Simulation summary

Compound	Symmetry	Case	Method	Remark	Result	experiment
Bi2 Cl1 I1 Se2	P3m1	2/2 superlattice	rev-vdW-DF2	-	formation energy per atom -0.65 eV per atom	-
Fe1 Ru1 Ta4 V2	P4/mmm	2/2 superlattice	r2SCAN	doubtful	calculated VBM–CBM gap 0.00 eV	-
Fe4 K1 Rb1 Se4	P4/mmm	1/1 superlattice	PET-OMat-S (machine-learned potential)	-	cell volume per atom 21.6 Å^3/atom	-
Ag2 As1 P1 Se2	P2_1/m	1/1 superlattice	r2SCAN	doubtful: the average over energy may be far from the value at the Fermi level itself, and can even change the other way	D(E) averaged from about 0.4 eV below to about 0.4 eV above E_F 0.152 states/eV per atom	-
Ba1 Cu1 In1 Mg2	I4mm	-	MACE-MPA-0 (machine-learned potential)	-	C44 21.14 GPa; Poisson's ratio (Voigt–Reuss–Hill average) 0.301; longitudinal sound velocity v_l (polycrystalline) 3.433 km s⁻¹; polycrystalline shear wave velocity 1.831 km s⁻¹; elastic Debye temperature θ_D 202.1 K	-
H1 In1 S1	P-1	-	RPA@r2SCAN	-	formation energy per atom -0.47 eV per atom	-
ordered Zr1.5Ti1.5Sn	P-3m1	2/2 superlattice	r2SCAN	-	D(E) averaged from about 0.4 eV below to about 0.4 eV above E_F 1.028 states/eV per atom	-
Ag1 Mg2 Ru1	P4/mmm	-	HSE06	-	bulk elastic modulus 101 GPa	-
Ru2Ni4Al2C	P4/mmm	-	SCAN+rVV10	-	formation energy per atom -0.32 eV per atom	-
Al1 Cd1 Pd2	Fm-3m	-	vdW-DF2	doubtful: it includes the strain energy of another functional's geometry	formation energy per atom -0.45 eV per atom	-
Ni1 O4 Pt1	P-3m1	3/3 superlattice	r2SCAN+rVV10	-	harmonic mean of the directional hole effective masses 2.549 m_e	-
B4 Mo1 Nb1 Re1 V1	Amm2	2/2 superlattice	PBEsol	-	cell volume per atom 10.0 Å^3/atom	-
LiNbO3-type MgTiO3	-	-	SCAN	doubtful: it includes the strain energy of another functional's geometry	formation energy per atom -3.30 eV per atom	MgTiO3 (R-3): formation enthalpy -1570 kJ/mol (298 K, Kubaschewski's thermochemical tables)
Cd2 Ga1 Mg1	Cmcm	-	PBEsol	-	formation energy per atom -0.04 eV per atom	-
SrY2Se4	P2/m	-	HSE06	-	formation energy per atom -2.21 eV per atom	-
C1 Mg1 Mo1 Zr1	P6_3mc	-	LDA	-	D(E) averaged from about 0.4 eV below to about 0.4 eV above E_F 0.726 states/eV per atom	-
Ge2 Lu1 Y1	Pmma	1/1 superlattice	LDA	-	D(E) averaged from about 0.4 eV below to about 0.4 eV above E_F 0.500 states/eV per atom	-
Al2 Co2 Cu1 Ti1	Amm2	-	MS-PBEl	doubtful: it includes the strain energy of another functional's geometry	formation energy per atom -0.45 eV per atom	-
AgCuAuInBi2	Pmm2	1 + 1 superlattice	r2SCAN	-	formation energy per atom 0.04 eV per atom	-
TaNb3Co4	I4mm	-	HISS	-	calculated VBM–CBM gap 0.00 eV	-
Al1 Mo2 Nb1	P4/mmm	-	HSE06	-	elastic Debye temperature θ_D 393.9 K	-
Ca1 Pt4 Sb4 Sr1	P4/nmm	2/2 superlattice	PBEsol	-	cell volume per atom 22.7 Å^3/atom	-
Rh1 S1 Sn1	P2_1/c	-	MACE-MPA-0 (machine-learned potential)	-	formation energy per atom -0.53 eV per atom	-
V3Ru	Cmcm	-	r2SCAN	-	D(E) averaged from about 0.4 eV below to about 0.4 eV above E_F 0.668 states/eV per atom	-
Cu3 Li1	Pm-3m	-	r2SCAN	-	cell volume per atom 11.6 Å^3/atom	-
Cu1 Fe1 O4 Sr2	C2/m	2/2 superlattice	r2SCAN	not the ground state	magnetic moment per atom 0.38 μ_B/atom	-
GdCuSi	P63/mmc	-	PBEsol+SOC	-	magnetic moment per atom 2.34 μ_B/atom	GdCuSi (AlB2 type, P6/mmm): saturation moment per atom 2.3 μB
Li2 Rb1 Se1 Te1 Tl1	P4mm	1/1 superlattice	PBEsol	-	cell volume per atom 27.2 Å^3/atom	-
TaTi	P-3m1	4 + 4 superlattice	HSE06	-	D(E) averaged from about 0.4 eV below to about 0.4 eV above E_F 0.933 states/eV per atom	-
Li2 S3 W1	R-3c	-	HSE06	doubtful: it includes the strain energy of another functional's geometry	formation energy per atom -0.80 eV per atom	-
FeCo2Ga	Fm-3m	-	HSE06	-	magnetic moment per atom 1.38 μ_B/atom	saturation moment per atom 1.26 μB
ordered Sc0.5Al0.5N	Pmc2_1	-	HSE06+BSE	-	power reflection coefficient at 589 nm 18.86 %; index of refraction at 589 nm 2.536	-